Computed values

compound & space group & case & expt. & functional & remark & result \\
\hline
AlNi2Cu5 & No. 12 & - & - & DFT-r2SCAN & - & calculated bandgap 0.0 eV \\
Sr2Ti2SnO8 & No. 12 & - & - & SevenNet-0 (machine-learned potential) & - & formation energy per atom -2.8 eV atom⁻¹ \\
Bi2Te3 & No. 43 & - & Bi2Te3 (R-3m): smallest direct gap 0.18 eV & DFT-HSE06 & - & calculated E_g^dir 0.774 eV \\
Zr2CoIn8 & No. 123 & - & - & DFT-r2SCAN & - & ρ 8.198 g/cm3; average nearest-neighbor distance 2.922 Å; unit-cell edge length a 4.482 Å; unit-cell parameter c 11.70 Å; avg. NN distance at the Zr site (12 neighbors) 3.152 Å \\
Pt3SSe3Te2 & No. 8 & -1% biaxial strain in the (001) plane & - & DFT-PBEsol & - & mean atomic volume 21 Å³/atom \\
BaHTeI & No. 186 & - & - & DFT-HSE06 & - & calculated E_g^dir 3.497 eV; reciprocal of the direction-averaged inverse hole effective mass 1.131 mₑ \\
Ga2Sn4BiAs & Aem2 & +1.2% biaxial strain in the (001) plane & - & DFT-r2SCAN & - & unit-cell edge length a 9.062 Å; cell parameter along the b axis 9.011 Å; unit-cell parameter c 12.49 Å; ρ 5.850 g/cm3; average nearest-neighbor distance 2.702 Å; shortest Ga nearest-neighbour distance 2.639 Å \\
CrCl3 & No. 221 & - & CrCl3 (P3212): volume 22.60 Å³/atom (diffraction) & BEEF-vdW & not the ground state & mean atomic volume 27 Å³/atom \\
NiAs-type TiTe & No. 194 & at 4.5 GPa & TiTe (P63/mmc) at ambient pressure: volume 20.34 Å³/atom (diffraction) & DFT-HSE06 & - & mean atomic volume 20 Å³/atom \\
Al3Ga4N4P3 & No. 44 & +4.5% uniaxial strain along [010] & - & r2SCAN+rVV10 & - & largest P–ligand distance in the first coordination shell 2.307 Å; mean transverse strain ε_trans -1.288 % \\
ScS2 & P21/c & - & - & DFT-PBEsol & - & mean atomic volume 17 Å³/atom \\
K2PdS2 & No. 36 & - & - & DFT-PBEsol & - & mean atomic volume 24 Å³/atom \\
Co4Ga3Ge & No. 123 & at 10 GPa & - & PBEsol+DMFT & - & largest paramagnetic-state d-shell local moment at long times 0.286 μ_B; largest instantaneous d-shell moment m_inst 1.353 μ_B; QP mass enhancement 1.519 \\
TaFe4Hg & F-43m & on the lattice of TaFe4Zn & - & DFT (LDA) & - & net spin moment 0.8 μB/atom \\
YSc2O3 & No. 164 & - & - & DFT-r2SCAN & - & electronic density of states near the Fermi level (within about 0.2 eV) 0.391 states/eV per atom \\
ScAgHfS4 & No. 74 & - & - & DFT-PBEsol & - & calculated bandgap 0.4 eV \\
Y2CoNi4Si3 & No. 115 & - & - & DFT-PBEsol & doubtful & net spin moment 0.2 μB/atom \\
NiSn4 & No. 152 & - & - & DFT-r2SCAN & - & single-crystal elastic constant C33 109.3 GPa; single-crystal elastic constant C44 27.63 GPa; Poisson's ratio ν_H in the Hill approximation 0.322; aggregate compressional wave velocity V_P 3.636 km/s; transverse sound velocity v_t of the polycrystalline aggregate 1.863 km/s; elastic Debye temperature θ_D 218.8 K \\
V5Se2S2 & No. 12 & +3.6% biaxial strain in the (001) plane & - & r2SCAN+D3(BJ) & - & electronic density of states near the Fermi level (within about 0.2 eV) 0.687 states/eV per atom \\
MnRhAu & P4/nmm & - & - & DFT-PBEsol & - & electronic density of states near the Fermi level (within about 0.2 eV) 0.820 states/eV per atom; near-E_F spin polarization 18.06 %; maximum local spin moment 3.497 μ_B; MAE per atom (> 0 for easy axis) 0.197 meV per atom; magnetocrystalline anisotropy energy density (positive for an easy axis) 2.155 MJ/m³; orbital moment of the most magnetic element 0.016 μ_B \\
C7H6P2 & P21 & - & - & r2SCAN+D3(BJ) & - & mean atomic volume 12 Å³/atom \\
Bi2O2ClBr & - & sheet & - & DFT-HSE06 & doubtful & conduction band minimum below the vacuum level 4.6 eV \\
Pt7Cu & Fm-3m & - & - & M06-SX & - & calculated bandgap 0.0 eV \\
TiVPtSe6 & No. 8 & - & - & r2SCAN+D3(BJ) & - & unit-cell edge length a 13.51 Å; cell parameter along the b axis 3.550 Å; unit-cell parameter c 8.406 Å; ρ 6.620 g/cm3; average nearest-neighbor distance 2.481 Å; cell angle beta (conventional cell) 107.2 ° \\